Calculated properties

| Compound | Space group | System | Theory | Remark | Result | lab value |
|---|---|---|---|---|---|---|
| NbMoAlC | #187 | - | PET-OMAD-S (machine-learned potential) | - | bulk elastic modulus 173 GPa | - |
| HfWO₄ | #2 | - | PBE | - | mean atomic volume 11.2 Å^3/atom | - |
| MoNiSi | F-43m | Co substituting for Ni, 25% Co | r²SCAN | - | density of states N(E) averaged over approximately EF ± 0.4 eV 0.660 states/eV per atom; near-EF spin polarization 58.05 %; net magnetic moment of the simulation cell (spin only) 6.746 μB; max. atomic spin moment ms 1.113 μB | - |
| SnGeO₄ | #164 | neutral Ge vacancy, 24-atom cell, from the pure elements | rVV10 | - | E_f 9.06 eV | - |
| titanium dioxide-II (0 0 1) | #60 | 7.3 Å film | LDA+U | - | calculated band gap 2.40 eV | TiO2 (Pbcn): band gap = 3.18 eV (powder, nanostructure, valence-loss EELS and UV-VIS diffuse reflectance) |
| Mg₄SnSi₃N₈ | #156 | - | r²SCAN | doubtful | directionally averaged hole effective mass (harmonic mean) 0.995 m₀ | - |
| In₂Ga₄PSb₄As | #6 | - | SevenNet-l3i5 (machine-learned potential) | - | bulk elastic modulus 41 GPa | - |
| indium antimonide | - | - | revPBE+D3(BJ) | - | calculated band gap 0.00 eV | band gap = 0.17 eV (zincblende, 300 K) |
| KLuF4 | R-3m | (11-20) surface, 3.9 Å film | MACE-MPA-0 (machine-learned potential) | - | surface energy per unit area 0.30 J/m^2 | - |
| CoCrS₂Br₂ | #25 | - | LDA | doubtful: it includes the strain energy of another functional's geometry | heat of formation -0.68 eV atom⁻¹ | - |
| indium oxide (0 0 1) | #15 | 7.9 Å film | r²SCAN | doubtful: it includes the strain energy of another functional's geometry | surface energy per unit area 0.96 J/m^2 | - |
| antifluorite Mg2Sn | Fm-3m | (111) surface, 15.6 Å film | r²SCAN | doubtful: it includes the strain energy of another functional's geometry | surface energy per unit area 0.52 J/m^2 | - |
| CaAg | #63 | - | PBEsol | - | density of states N(E) averaged over approximately EF ± 0.4 eV 0.534 states/eV per atom | - |
| Sr₂Ca₂SnGe | #31 | - | PET-OMat-S (machine-learned potential) | - | heat of formation -0.64 eV atom⁻¹ | - |
| In₂AlSb₃ | #119 | Co atom occupying an Al lattice site, 1 in 5 | PBE | - | net magnetic moment of the simulation cell (spin only) 1.998 μB; max. atomic spin moment ms 1.574 μB | - |
| VNbN₂ | #156 | - | PBEsol | - | density of states N(E) averaged over approximately EF ± 0.2 eV 0.554 states/eV per atom; average Fermi velocity 2.655 10⁵ m/s | - |